DFT results

According to rVV10, TaW2S6 (space group Cm) has a computed band-gap energy of 0.0 eV. According to v2-sregTM, rhombohedral MoAl5 (space group R32, rhombohedral) has a computed band-gap energy of 0.0 eV. At the LDA level, the cubic USb (110) surface (space group Pm-3m, cubic) (13.0 Å thick layer) shows a computed band-gap energy of 0.0 eV. In experiments on bulk USb (NaCl type, Fm-3m), the band gap is 0 eV (metallic, no gap). According to PBEsol, the tetragonal YbNi4As2 (001) surface (space group P42/mnm, tetragonal) (9.2 Å thick layer) has a computed band-gap energy of 0.0 eV. As measured, bulk YbNi4As2 (P42/mnm) has a band gap of 0 eV (a metal, no gap). According to r2SCAN, a (001) film of ZrS2 (about 13 Å thick) has a computed band-gap energy of 0.7 eV. According to r2SCAN, the trigonal AgAuPdSn (11-20) surface (space group P3m1, trigonal) (6.2 Å thick layer) has a computed band-gap energy of 0.0 eV. According to HSE06, the (10-10) surface of Ti6N2O (space group P-31m) (8.9 Å film) has a computed band-gap energy of 0.0 eV. At the HISS level, the tetragonal V8Cr (101) surface (space group I4/mmm, tetragonal) (5.6 Å thick layer) shows a computed band-gap energy of 0.0 eV. At the r2SCAN level, the tetragonal Ba4Mg3 (101) surface (space group I4/mmm, tetragonal) (4.2 Å thick layer) shows a computed band-gap energy of 0.0 eV. At the SOGGA level, the (110) surface of NiSe2 (space group I41/amd) (9.7 Å film) shows a computed band-gap energy of 0.0 eV. According to HISS, Ir2Rh (space group P-3m1) has a computed band-gap energy of 0.0 eV. At the HSE06 level, the orthorhombic TiRu6Al5 (010) surface (space group Cmmm, orthorhombic) (12.7 Å thick layer) shows a computed band-gap energy of 0.0 eV.